Calculated properties

Within optB88-vdW, α-Ta (+1.5% biaxial strain in the (001) plane, other dimensions held) is found to have an electronic density of states near the Fermi level (within about 0.2 eV) of 1.415 states/eV per atom, a mean Fermi velocity ⟨v_F⟩ of 5.671 10⁵ m/s, an E_strained − E_unstrained of 10.77 meV per atom and a half-trace of the in-plane stress tensor (compression negative) of 5.939 GPa.
Within r²SCAN, ordered Ta0.5Nb0.5 (space group Pm-3m, No. 221) is found to have a λ_ep of 1.225 and an electronic MFP λ_e (T = 300 K) of 2.850 nm. When NbTa (alloy, Im-3m) is measured, the electron–phonon coupling constant is 0.78 (by McMillan's formula, from measured Tc and Debye temperature).